Simulation summary

CoNbW (Imma) was studied in r2SCAN, where its maximum spin polarization of the current over all directions equals 2 %, its maximal altermagnetic spin-splitting energy equals 0.69 eV, its mean altermagnetic spin-splitting energy ⟨ΔE⟩ equals 0.116 eV and its energy by which the lowest altermagnetic ordering is favored over its best non-AM competitor equals 1.1 meV per magnetic atom. ordered inverse spinel magnesium orthotitanate (spin polarisation off) was studied in r2SCAN, where its density ρ equals 3.55 g/cc and its cohesive energy per atom equals 5.94 eV per atom. Measurements on Mg2TiO4 (tetragonal, P4122) find a density of 3.52 g/cm³. manganese molybdate (MnMoO<sub>4</sub>) (I4<sub>1</sub>md) was studied in r²SCAN+U, where its heat of formation equals -1.98 eV per atom. In the lab, MnMoO4 (C2/m) shows a formation enthalpy of -1190 kJ/mol (298 K, thermochemical tables). AlMo4N5 (P3m1) was studied in r2SCAN, where its net magnetization equals 0.00 μB per atom.